DFT results

In2Ti2O7 (space group Fd-3m), (331) surface
functional: r2SCAN meta-GGA
surface energy: 0.96 J m⁻²

ZnInAlS4 (space group I-4)
functional: HSE06 hybrid DFT
HSE06 maximum zone-center phonon frequency without the non-analytical term correction: 449 1/cm
Raman scattering efficiency of the strongest peak above 50 cm⁻¹ (HSE06): 695.2 10⁻⁹ per cm and steradian
HSE06 differential Raman cross section per unit volume summed over all non-LO lines above 50 cm⁻¹: 1432.2 10⁻⁹ per cm and steradian
strongest-peak-to-total Raman area ratio A_peak/A_total (HSE06): 49 %
HSE06 Raman shift of the most intense line: 213 1/cm

Rh7Ca3B2 (space group R-3m)
functional: r2SCAN meta-GGA
volume per atom: 15.6 A^3/atom

LaGe (space group Cmcm)
functional: r2SCAN meta-GGA
ΔEf: -0.95 eV/atom

Al3ZnSr2 (space group Cm), (20-1) face
functional: r2SCAN meta-GGA
surface energy: 0.61 J m⁻²

CdAg2GeTe3Se (space group Cm)
functional: r²SCAN+rVV10
volume per atom: 30.1 A^3/atom

Zr3Ag4Zn2 (space group Cccm)
functional: r²SCAN+rVV10
net magnetization: 0.00 μB per atom

RbNbCl6 (space group C2/c)
functional: r²SCAN+rVV10
bulk modulus B0: 16 GPa

Ga4CdSb4S (space group R3m), temperature: 900
functional: a constant relaxation time in r²SCAN with spin-orbit coupling
intrinsic (undoped) thermoelectric power at 900 K: -94 μV K⁻¹

Mn6Co5Ge (space group Pmmm)
functional: r2SCAN meta-GGA
shear elastic modulus: 102 GPa
modulus of elasticity in tension: 253 GPa

InGeSe3 (space group P-31m)
functional: derived from AMSET without the carriers' screening of phonons (r²SCAN's bands fitted to HSE06's, with spin-orbit coupling), and from the phonons' Boltzmann equation (r²SCAN+rVV10)
dimensionless figure of merit at 600 K, optimised over electron concentration, with the phonon thermal conductivity scaled from 300 K: 0.146

Ta2CaO6 (space group Pbcn)
functional: HSE06 hybrid DFT
net magnetization: 0.00 μB per atom

Ga4SnSe7 (space group Pc)
functional: phonons at Γ and the response to a field (r²SCAN+rVV10)
total (electronic + ionic) dielectric constant passed to AMSET: 15.0
effective polar optical phonon energy: 14 meV

InY4Te3 (space group Cmmm)
functional: r²SCAN+rVV10
theoretical density: 6.01 g/cm^3
formation energy ΔEcp relative to the most competing phases: 19 meV/atom
cohesive energy: 4.77 eV/atom
DOS(EF): 0.39 per eV per atom

GaEr3S6 (space group Cmc21)
functional: HSE06 hybrid DFT
remark: 4f levels left out
calculated lowest direct bandgap: 3.06 eV
calculated band gap including spin-orbit coupling: 3.02 eV
expt.: band gap = 3.08 eV (powder, optical absorption edge)

zinc-blende GaSb
functional: r2SCAN meta-GGA
ΔEf: -0.23 eV/atom
expt.: formation enthalpy = -41.8 kJ/mol (298 K)

TiNb5C5 (space group Cm), spin-orbit: if heavy
functional: phonons alone in r²SCAN, at 300 K
intrinsic (phonon-limited) resistivity ρ at 300 K: 28.91 μΩ·cm
electron mean free path λ at 300 K (r2SCAN, with any SOC correction): 7.3 nm

HoPt4B (space group P6/mmm)
functional: phonons alone in r²SCAN, at 300 K
electron MFP at 300 K from r²SCAN: 5.8 nm

CuSi2P3 (space group Cc)
functional: r2SCAN meta-GGA
bulk modulus B0: 105 GPa

GaNiLi2 (space group F-43m), compare: mixture
functional: RPBE
volume calculated with the RPBE functional: 13.27 A^3/atom
E_form (GGA-RPBE): -0.269 eV/atom

VSrTeO6 (space group P312)
functional: r2SCAN meta-GGA
net magnetization: 0.00 μB per atom

TcCu2Br6 (space group R-3)
functional: r2SCAN meta-GGA
ΔEf: -0.50 eV/atom

Nb3YO9 (space group P21/m)
functional: r2SCAN meta-GGA
bulk modulus B0: 145 GPa

beta-CdC2O4, (10-1) face
functional: r²SCAN+rVV10
surface energy: 0.49 J m⁻²